TiO2(B) (C2/m), (001) surface, 6.3 Å film
functional: PBEsol
E_vac − E_VBM: 6.93 eV
experimental value: TiO2 (P42/mnm): ionisation energy 7.36 eV (single crystal, (001) face, photoelectron spectroscopy)

GaAlS3 (010) (C2/m, no. 12), 7.2 Å film
functional: PBEsol
E_vac − E_VBM: 5.34 eV

3R-MoS2 (R3m, no. 160), sheet, 1 layer
functional: r2SCAN+rVV10
E_vac − E_VBM: 6.13 eV
experimental value: MoS2 (2H monolayer, P63/mmc): ionisation energy 6.02 eV (monolayer, UPS)

Bi2Te2Se (R-3m, no. 166), sheet, 3 layers
functional: r2SCAN+D3(BJ)
E_vac − E_VBM: 5.10 eV

Sc2GeHfO7 (010) (Cm, no. 8), 8.8 Å film
functional: HSEsol
E_vac − E_VBM: 7.89 eV

Sr2ZrTiO6 (I4/m), (100) surface, 5.6 Å film
functional: LDA+U
E_vac − E_VBM: 5.34 eV

quartz-type GeO2 (0001), 9.4 Å film
functional: PBEsol
E_vac − E_VBM: 8.09 eV

ferroelectric orthorhombic HfO2 (100), 10.5 Å film
functional: LDA
E_vac − E_VBM: 7.40 eV